Computed values

Within r2SCAN+D4, copper platinum bromide (Cu₂PtBr₆) in #148 is found to have a magnetic moment of 0.00 μB/atom. Ge1 Ni1 Si2 Zr1 in #65 was studied in DFT (PBE), where its magnetic moment equals 0.00 μB/atom. Within DFT (PBEsol), scandium iridium hydride (ScIrH₃) in #63 is found to have a magnetic moment of 0.00 μB/atom. cesium protactinium oxide (CsPaO₃) in #221 was studied in DFT (r2SCAN), where its magnetic moment equals 0.00 μB/atom. lanthanum hydride (La₃H₈) in #71 was studied in r2SCAN+rVV10, where its magnetic moment equals 0.00 μB/atom. Cu3 Se1 Ta1 Te3 in #160 was studied in DFT (r2SCAN), where its magnetic moment equals 0.00 μB/atom. Within DFT (r2SCAN), RbGaSe2 in C2 is found to have a magnetic moment of 0.00 μB/atom. LuOCl in R-3m was studied in DFT (r2SCAN), where its magnetic moment equals 0.00 μB/atom. Within DFT (PBE), SrNi2Be3Al6 in P6/mmm is found to have a magnetic moment of 0.00 μB/atom. Cl1 Te1 in #12 was studied in r2SCAN+rVV10, where its magnetic moment equals 0.00 μB/atom. Within DFT (r2SCAN), KTlTe3 in P1 is found to have a magnetic moment of 0.00 μB/atom. Within DFT (PBE), Fe2CrSi in Fm-3m is found to have a magnetic moment of 0.00 μB/atom. In experiments on it, the saturation moment per atom is 0.525 μB (polycrystal, 5 K, SQUID magnetometry). As1 Ca1 Cd1 H1 in #156 was studied in DFT (r2SCAN), where its magnetic moment equals 0.00 μB/atom. lanthanum gold aluminum silicide (LaAuAl₄Si₂) in #166 was studied in DFT (r2SCAN), where its magnetic moment equals 0.00 μB/atom. Within DFT (r2SCAN), B1 S1 in #87 is found to have a magnetic moment of 0.00 μB/atom. the Li-Ir-Ga compound LiIrGa in #194 was studied in DFT (r2SCAN), where its magnetic moment equals 0.00 μB/atom. C1 S3 Sr1 in #161 was studied in r2SCAN+rVV10, where its magnetic moment equals 0.00 μB/atom. Within DFT (r2SCAN), NaAg2PS4 in I-42m is found to have a magnetic moment of 0.00 μB/atom. Cs3BiS4 in R3c was studied in DFT (r2SCAN), where its magnetic moment equals 0.00 μB/atom. Within DFT (r2SCAN), lanthanum indium oxide (LaIn₃O₆) in #148 is found to have a magnetic moment of 0.00 μB/atom. Within hybrid DFT (HSE06), LiNbO3 in Pnma is found to have a magnetic moment of 0.00 μB/atom. the Rh-Cu-Be compound RhCuBe₂ in #123 was studied in DFT (r2SCAN), where its magnetic moment equals 0.00 μB/atom. barium strontium iodide (Ba₂SrI₆) in #189 was studied in r2SCAN+rVV10, where its magnetic moment equals 0.00 μB/atom. Li2Zn2In3P5 in I-4m2 was studied in r2SCAN+rVV10, where its magnetic moment equals 0.00 μB/atom. I1 La2 Te1 in #166 was studied in r2SCAN+rVV10, where its magnetic moment equals 0.00 μB/atom. Ac2ZnO4 in Cmce was studied in DFT (r2SCAN), where its magnetic moment equals 0.00 μB/atom. Rb3KPd2O4 in C2 was studied in DFT (r2SCAN), where its magnetic moment equals 0.00 μB/atom. Within DFT (r2SCAN), lanthanum beryllium silicide (LaBeSi) in #187 is found to have a magnetic moment of 0.25 μB/atom. Within r2SCAN+D4, AsIO4 in C2/c is found to have a magnetic moment of 0.00 μB/atom. Within DFT (r2SCAN), Ge2 P3 Sb1 in #62 is found to have a magnetic moment of 0.00 μB/atom. Ge1 Mg1 Na2 O4 in #20 was studied in DFT (r2SCAN), where its magnetic moment equals 0.00 μB/atom. Ca2HgSi in Fm-3m was studied in DFT (r2SCAN), where its magnetic moment equals 0.00 μB/atom.